First-principles data

With PBE, we obtain for monoclinic AsClCuGa [Cc, #9] (+1.5% uniaxial strain along [010]) an energy difference ΔE with respect to the unstrained lattice of 0.950 meV/atom and a uniaxial tensile stress (negative in compression) of 0.859 GPa.
With PBEsol, we obtain for orthorhombic In4S2SeTe [Fmm2, #42] a mean atomic volume of 26.8 Å³/atom.
In the lab, unstrained HfO2 (Pbca) shows a volume of 11.04 Å³/atom (diffraction). Calculations on antipolar orthorhombic hafnium dioxide (+0.8% biaxial strain in the (001) plane) with PBEsol yield a mean atomic volume of 11.4 Å³/atom.
With PBEsol, we obtain for cubic Fe3NRh [Pm-3m, #221] a spin polarization P close to the Fermi level of -15.49 %, a G_H of 100.6 GPa, a Young's modulus (Voigt–Reuss–Hill average) of 258.8 GPa, an elastic stiffness constant C44 of 87.68 GPa, a largest single-site spin moment (m_max) of 2.373 Bohr magnetons and a transverse sound velocity v_t of the polycrystalline aggregate of 3.385 km s⁻¹.
Calculations on YHf2Zr [P-6m2] with PBEsol yield an enthalpy of formation of 0.08 eV/atom.
In the lab, BiTe (P-3m1) shows a highest zone-centre phonon of 128 cm⁻¹ (film, Raman at room temperature). Calculations on cubic bismuth monotelluride [Fm-3m, #225] (+1.5% biaxial strain in the (110) plane) with PET-OMAD-S (machine-learned potential) (remark: without LO-TO splitting) yield a highest phonon wavenumber at q = 0 (without LO–TO splitting) of 113 cm^-1.
Calculations on KMgAs [P4/nmm] with PBEsol+D3(BJ) yield a hole effective mass m_h* harmonically averaged over directions of 0.616 mₑ.
Calculations on cubic Ba2O6TiZr [Fm-3m, #225] (+1.5% biaxial strain in the (001) plane) with PBE yield a mean atomic volume of 14.3 Å³/atom.
With r²SCAN, we obtain for orthorhombic yttrium monoaluminate [Imma, #74] (-0.75% uniaxial strain along [100]) a conduction-band effective mass of 0.78 mₑ.
Calculations on rhombohedral N2TiZr [R-3m, #166] (-3.6% biaxial strain in the (0001) plane) with LDA yield a mean atomic volume of 9.9 Å³/atom.
Calculations on monoclinic O13Rb2V6 [C2/m, #12] with PBE+U yield a net spin moment of 0.29 Bohr magnetons per atom.
Calculations on K2PbSiTe4 [C2/m] with PBE yield a distance from tellurium to the closest atom in its first coordination shell of 2.783 angstrom and a distance from tellurium to the furthest atom in its first coordination sphere of 2.838 angstrom.
With PBE, we obtain for Hg2ZnTe3 [Imm2] (-1.5% uniaxial strain along [100]) an a of 4.517 angstrom, a cell length b of 13.75 angstrom, a c-axis lattice parameter of 6.571 angstrom, a density of 6.911 g cm⁻³, a mean nearest-neighbor separation of 2.744 angstrom and a distance from tellurium to the closest atom in its first coordination shell of 2.677 angstrom.
As measured, ZrMo2O8 (C2/c) has a = 11.433, b = 7.935, c = 7.46 Å (single crystal, single-crystal diffraction, on the paper's own axes). As measured, unstrained ZrMo2O8 (monoclinic, C2/c) has a density of 4.771 g/cm³ (powder, X-ray density, X-ray diffraction). With PBE, we obtain for β-zirconium(IV) molybdate (-2% uniaxial strain along [100]) an a of 11.27 angstrom, a cell length b of 8.221 angstrom, a c-axis lattice parameter of 7.571 angstrom, a density of 4.587 g cm⁻³, a mean nearest-neighbor separation of 1.841 angstrom and a distance from zirconium to the closest atom in its first coordination shell of 2.125 angstrom.
With PBE, we obtain for orthorhombic CdHgSTe [Pmm2, #25] an enthalpy of formation of -0.31 eV/atom.
With PBEsol, we obtain for HfSnO4 [P21/m] (on the lattice of HfTiO4) a mean nearest-neighbor separation of 2.034 angstrom and a mean distance d_avg of the 5 nearest atoms from the Sn site of 2.055 angstrom.
Calculations on orthorhombic molybdenum hemicarbide [Pbcn, #60] (+3% uniaxial strain along [100], other dimensions held) with PBE yield a mean nearest-neighbor separation of 2.116 angstrom, a distance from molybdenum to the closest atom in its first coordination shell of 2.116 angstrom and a distance from molybdenum to the furthest atom in its first coordination sphere of 2.142 angstrom.
Experimentally, Si (cubic, Fd-3m) has a Poisson's ratio of 0.28. Calculations on Si [Pm-3m] with r2SCAN+D4 yield an elastic stiffness constant C44 of 17.96 GPa and a polycrystalline Poisson's ratio ν (Hill average) of 0.364.
Calculations on rocksalt niobium(IV) carbide [Fm-3m, #225] (-4.5% biaxial strain in the (111) plane, other dimensions held) with MEAM (force field) yield an energy difference ΔE with respect to the unstrained lattice of 132.2 meV/atom and a mean in-plane stress (negative in compression) of -43.69 GPa.
Calculations on trigonal C2GaV [P3m1, #156] with SevenNet-l3i5 (machine-learned potential) yield a mean atomic volume of 11.7 Å³/atom.
Calculations on InBN2 [C2/m] with rev-vdW-DF2 yield a mean atomic volume of 11.2 Å³/atom.
Calculations on orthorhombic lanthanum(III) fluoride [Pnma, #62] (+1% uniaxial strain along [100], other dimensions held) with PBE yield an energy difference ΔE with respect to the unstrained lattice of 0.718 meV/atom and a uniaxial tensile stress (negative in compression) of 1.554 GPa.
With r²SCAN, we obtain for tetragonal Li2Mn3O10Y2 [I4/mmm, #139] a net spin moment of 0.53 Bohr magnetons per atom.
With LDA, we obtain for rhombohedral elemental antimony (+2% biaxial strain in the (0001) plane) an energy difference ΔE with respect to the unstrained lattice of 7.297 meV/atom and a mean in-plane stress (negative in compression) of 1.980 GPa.
Calculations on rhombohedral As4CdIn4S [R3m, #160] with PBE yield an enthalpy of formation of -0.31 eV/atom.
Calculations on rhombohedral As2Ge2STe4 [R3m, #160] with vdW-DF-C09 yield a mean atomic volume of 26.8 Å³/atom.
Calculations on trigonal As2PbSi [P3m1, #156] with optB88-vdW yield an enthalpy of formation of 0.07 eV/atom.
Calculations on monoclinic GeO8Si2Sn [C2, #5] with revPBE yield a mean atomic volume of 17.0 Å³/atom.
In the lab, BaMg2Bi2 (P-3m1) shows a = 4.86, c = 8.22 Å (diffraction) and a density of 5.95 g/cm³ (Al2CaSi2 type, X-ray density). Calculations on BaMg2Bi2 [P-3m1] with LDA yield an a of 4.812 angstrom, a c-axis lattice parameter of 8.105 angstrom, a density of 6.169 g cm⁻³, a mean nearest-neighbor separation of 3.042 angstrom, a distance from bismuth to the closest atom in its first coordination shell of 2.928 angstrom and a distance from bismuth to the furthest atom in its first coordination sphere of 2.930 angstrom.
Calculations on orthorhombic CrPTa [Pnma, #62] with PBE yield a mean atomic volume of 13.5 Å³/atom.
Calculations on Cs2AgYCl6 [Fm-3m] with HSE03 yield a calculated direct gap E_g,dir of 5.428 eV.
Calculations on PbTi2SnO6 [P4/mmm] (at 9 GPa) with PBEsol yield a relative volume variation of -4.176 %.